First-principles data

BrCuO2Sr2 (R-3m)
functional: PBE+U
volume: 23 Å³ per atom
observed: volume 22.21 Å³/atom (diffraction)

Ta3NbSe10 (tantalum niobium selenide) (Pm)
functional: MACE-MPA-0 (machine-learned potential)
lowest optical phonon at the zone centre (negative if imaginary): -28.92 cm⁻¹

TaWAl10 (P312), +2.4% uniaxial strain along [11-20]
functional: r²SCAN
lattice constant c: 8.866 Å
density: 5.598 g/cm³
mean distance to the nearest neighbour: 2.746 Å
shortest distance from Al to its first shell of neighbours: 2.732 Å
longest distance from Al to its first shell of neighbours: 2.913 Å
mean transverse strain: -0.484 %

ScAuZr2O6 (scandium gold zirconium oxide) (I-42m)
functional: GGA-PBEsol
volume: 12 Å³ per atom

HfF2I2 (Cmmm), at 1 GPa
functional: vdW-DF-C09
electron effective mass: 1.07 electron masses

Al3B2InN6 (P3m1)
functional: GW (G0W0@PBE)
computed smallest direct gap: 2.021 eV

1T-titanium diselenide, -3.6% biaxial strain parallel to (0001)
functional: r2SCAN+rVV10
volume: 21 Å³ per atom
observed: unstrained TiSe2 (P-3m1): volume 21.60 Å³/atom (diffraction)

L12 NbRu3 (Pm-3m), at 10 GPa
functional: GGA-PBE
density of states within about 0.2 eV of the Fermi level: 1.033 states/eV per atom
mean Fermi velocity: 5.228 10⁵ m/s

HfZr4Se10 (hafnium zirconium selenide) (R-3m)
functional: MACE-MPA-0 (machine-learned potential)
elastic constant C44: 19.98 GPa
Poisson's ratio (Hill average): 0.282
longitudinal speed of sound in a polycrystal: 4.528 km/s
transverse speed of sound in a polycrystal: 2.496 km/s
elastic Debye temperature: 295.1 K

GeSiO4 (P1), P1 order with 50% unlike pairs
functional: optB86b-vdW
remark: doubtful: the cells may differ in a second way, such as a distortion that only some of them made, so their differences needn't come from the stated change
computed band gap: 3.8 eV

intermetallic MgAl3 (Cmmm)
functional: WC
bulk modulus: 67 GPa

rocksalt zirconium mononitride (Fm-3m)
functional: r²SCAN
bulk modulus: 264 GPa
observed: bulk modulus 216 GPa (single crystal, from measured single-crystal elastic constants)